r²SCAN predicts that triclinic Rb₆K₃Rh₂O₉ (#2) has a volume of 20.7 Å³/atom. r2SCAN+rVV10 gives cubic Cs₂NiFe(CN)₆ (#225) a volume of 16.4 Å³/atom. r2SCAN+rVV10 gives Cs2KSb (Fm-3m) a volume of 45.6 Å³/atom. r²SCAN predicts that orthorhombic CsKPtAs₂ (#63) has a volume of 30.6 Å³/atom. r²SCAN predicts that orthorhombic La₂NiPt (#38) has a volume of 24.2 Å³/atom. r2SCAN+D4 predicts that triclinic H₂PO₂Cl (#1) has a volume of 14.8 Å³/atom. r²SCAN predicts that cubic Ca₂RuH₆ (#225) has a volume of 10.3 Å³/atom. r2SCAN+rVV10 predicts that orthorhombic BrF₅ (#36) has a volume of 14.3 Å³/atom. r²SCAN predicts that monoclinic LiSi₂N₃ (#9) has a volume of 9.5 Å³/atom. PBE gives hexagonal Ta₃Fe₃B₂C (#189) a volume of 10.8 Å³/atom. r²SCAN gives cubic perovskite BaCrO₃ a volume of 12.0 Å³/atom. r²SCAN predicts that orthorhombic LuAuAl (#62) has a volume of 19.7 Å³/atom. r2SCAN+U predicts that CaFeO3 (Pnma) has a volume of 10.7 Å³/atom. r²SCAN predicts that trigonal SrY₂H₆ (#164) has a volume of 13.0 Å³/atom. PBE gives hexagonal AlNbO₄ (#181) a volume of 19.7 Å³/atom. Measurements on NbO (Pm-3m) find a volume of 12.44 Å³/atom (diffraction). PBE gives hexagonal NbO (#189) a volume of 11.9 Å³/atom. optB86b-vdW predicts that orthorhombic K₂PdS₂ (#71) has a volume of 23.7 Å³/atom. r²SCAN gives trigonal HfCoAs₂ (#164) a volume of 17.0 Å³/atom. PBE gives rhombohedral Ge₃B₄O₁₂ (#146) a volume of 29.7 Å³/atom. As measured, CaV2O4 (Pnma) has a volume of 10.54 Å³/atom (diffraction). r²SCAN predicts that monoclinic CaV₂O₄ (#11) has a volume of 11.7 Å³/atom. r2SCAN+rVV10 gives triclinic ClF₂ (#2) a volume of 16.1 Å³/atom. Experiment gives PbBr2 (Pnma) a volume of 30.34 Å³/atom (diffraction). r²SCAN predicts that hexagonal PbBr₂ (#176) has a volume of 33.0 Å³/atom. r²SCAN predicts that tetragonal URuSb₂ (#129) has a volume of 22.9 Å³/atom. r2SCAN+rVV10 predicts that trigonal LuGaWO₆ (#149) has a volume of 11.7 Å³/atom. PBE predicts that monoclinic CsTaO₃ (#12) has a volume of 18.3 Å³/atom. r2SCAN+U predicts that Sr5La2Mn2O10 (Pm) has a volume of 16.3 Å³/atom. r²SCAN gives orthorhombic IrIn₃ (#62) a volume of 20.9 Å³/atom. In the lab, Ba2CuO2Cl (R-3m) shows a volume of 24.99 Å³/atom (diffraction). r2SCANh gives Ba2CuO2Cl (R-3m) a volume of 24.9 Å³/atom. PBE predicts that hexagonal LaCo₂Ni₃ (#191) has a volume of 14.4 Å³/atom. PBE predicts that tetragonal La₃Zr₂SbSe₂ (#123) has a volume of 27.5 Å³/atom. In the lab, Cu2SnS3 (Cc) shows a volume of 20.06 Å³/atom (293 K, diffraction). PBE gives mohite (Cu₂SnS₃) a volume of 20.6 Å³/atom. Experiment gives LuCuS2 (Pnma) a volume of 20.06 Å³/atom (diffraction). r2SCAN+rVV10 predicts that rhombohedral LuCuS₂ (#166) has a volume of 18.0 Å³/atom.